| crystal | symmetry | theory | remark | result | experiment |
|---|---|---|---|---|---|
| rhombohedral Y₃BiO₆ | R3̄ | DFT-HSE06 | - | computed minimum direct energy gap 3.86 eV; computed E_g (with SOC) 3.40 eV; computed smallest same-k valence-to-conduction gap with SOC 3.41 eV | - |
| monoclinic Y₂AlSiC | P2₁/m | DFT-r2SCAN | - | second-order elastic constant C44 58.0 GPa; second-order elastic constant C55 49.0 GPa; second-order elastic constant C66 69.7 GPa; second-order elastic constant C15 10.3 GPa; second-order elastic constant C25 2.4 GPa; second-order elastic constant C35 11.9 GPa | - |
| rhombohedral V₄Mo₃ | R3̄m | DFT-r2SCAN | metallic, and in good metals electrons carry most of the heat | electronic thermal conductivity from the Wiedemann–Franz law at 300 K 53 W m-1 K-1; Pugh ratio (K/G) 4.27; P-wave velocity V_P 6.03 km s⁻¹; transverse elastic wave velocity v_t 2.55 km s⁻¹; average sound velocity 2.88 km s⁻¹; Θ_D 355 K; κ_min 1.1 W m-1 K-1 | - |
| orthorhombic VRe₂O₉ | Cmc2₁ | r²SCAN+U+rVV10 | - | Pugh ratio (K/G) 1.49; P-wave velocity V_P 3.64 km s⁻¹; transverse elastic wave velocity v_t 2.17 km s⁻¹; average sound velocity 2.40 km s⁻¹; Θ_D 290 K; κ_min 0.73 W m-1 K-1 | - |
| orthorhombic V(CN₂)F | Cmcm | r²SCAN+rVV10 | - | zz component of the V electric-field-gradient tensor in its principal axis system -5.64 ×10²¹ V/m²; quadrupole asymmetry parameter for vanadium 0.03; V quadrupolar coupling constant C_Q (absolute value) 7.10 MHz; highest ν_NQR(V) 1.52 MHz; zz component of the C electric-field-gradient tensor in its principal axis system -3.97 ×10²¹ V/m²; quadrupole asymmetry parameter for carbon 0.46 | - |
| InTa3O9 | P21/m | DFT-r2SCAN | - | second-order elastic constant C44 34.3 GPa; second-order elastic constant C55 112 GPa; second-order elastic constant C66 17.1 GPa; second-order elastic constant C15 -10.8 GPa; second-order elastic constant C25 -0.8 GPa; second-order elastic constant C35 -34.7 GPa | - |
| Tb2Al | Pnma | DFT-r2SCAN | - | ρλ along the worst axis 32.5 ×10⁻¹⁶ Ω m² | - |
| tetragonal Ca₅AgZn₄ | P4/mmm | DFT-r2SCAN | - | mean Ca Bader volume 15.4 Å3; mean Ag Bader volume 35.2 Å3; mean Zn Bader volume 33.3 Å3 | - |
| monoclinic Fr₂PuO₂Br₄ | P2₁/c | r²SCAN+U | - | NN Pu–O separation 1.74 Å; NN Pu–Br separation 2.83 Å; NN Fr–O separation 3.42 Å | - |
| NbMnCoPt | Pmmm | DFT-r2SCAN | - | m(Nb) -0.75 μB; m(Mn) 3.15 μB; m(Co) 0.93 μB | - |
| Bi2CuO4 | I4/mmm | DFT-r2SCAN | - | Néel point 142 K; magnetic transition temperature (MFA) 337 K; θ_CW -335 K; magnon band width 494 meV; maximum magnon velocity 130 km s⁻¹ | Bi2CuO4 (P4/ncc): Néel temperature 42 K (by neutron diffraction) |
| orthorhombic YBi₃O₄Cl₄ | Pmm2 | r²SCAN shifted to the HSE06 gap with spin–orbit coupling | - | long-wavelength refractive index 2.29; clamped-ion dielectric permittivity ε(∞) 5.23; index of refraction n for 589 nm light 2.38; birefringence Δn at long wavelengths 0.154; optical birefringence at 589 nm 0.174; reciprocal dispersive power 19 | - |
| orthorhombic YCo₂Al | Pmma | DFT-r2SCAN | - | volume magnetization μ_0M 0.56 T; degree of spin polarisation at the Fermi energy -30 % | - |
| tetragonal Hf₂ZrPt₂ | P4/mbm | DFT-r2SCAN | - | density of states at the Fermi level with spin-orbit coupling 0.89 per eV per atom; E_coh (SOC) 6.52 eV/atom | - |
| Co2MnAl | P4/mmm | DFT-r2SCAN | - | imaginary dielectric function ε_2 (interband only) at 3 eV 25; imaginary dielectric function ε_2 (interband only) at 5 eV 7.5 | - |
| hexagonal GdNHBr | P6₃mc | r²SCAN+rVV10 | - | ⟨q_Bader⟩(Gd) 2.00 e; ⟨q_Bader⟩(N) -1.62 e; ⟨q_Bader⟩(H) 0.35 e; ⟨q_Bader⟩(Br) -0.74 e | - |
| Sr6InGa2 | Immm | DFT-r2SCAN | - | net magnetic moment μ 0.0 μ_B/atom | - |
| trigonal Cs₂LiCuF₆ | P3̄m1 | DFT-r2SCAN | - | m_e* in the ab plane 36 m_e | - |
| tetragonal Y₅ZnAl₄ | P4/mmm | DFT-r2SCAN | - | Y 4d partial density of states at the Fermi level per eV per Y atom 0.56; Zn 3d partial density of states at the Fermi level per eV per Zn atom 0.015; Al 3p partial density of states at the Fermi level per eV per Al atom 0.16 | - |
| zinc-blende cadmium sulphide | F4̄3m | GW (G0W0 from r²SCAN) | - | computed minimum direct energy gap 2.37 eV; quasiparticle weight at the valence band maximum 0.76; Z factor at the conduction band edge 0.80; computed E_g (with SOC) 2.35 eV; computed smallest same-k valence-to-conduction gap with SOC 2.35 eV | band gap 2.4 eV (zincblende, 300 K, direct), band gap 2.48 eV (cubic) |
| triclinic C₆H₁₆N₂O₁₀Te₂V₂ | P1̄ | r²SCAN+rVV10 | - | NN N–H separation 1.04 Å; NN H–C separation 1.09 Å; NN H–O separation 1.61 Å; NN V–O separation 1.61 Å; NN O–Te separation 1.82 Å | - |
| orthorhombic Sr₂Rh₂Sn | Fdd2 | DFT-r2SCAN | - | ρλ along the worst axis 47.6 ×10⁻¹⁶ Ω m² | - |
| AuAsTeO6 | P-31c | DFT-r2SCAN | - | mean Au Bader volume 22.1 Å3; mean As Bader volume 6.2 Å3; mean Te Bader volume 9.0 Å3; mean O Bader volume 13.4 Å3 | - |
| Sc4AuGa3 | Pmm2 | DFT-r2SCAN | - | ρλ along the worst axis 46.9 ×10⁻¹⁶ Ω m²; transport spin polarization 6 % | - |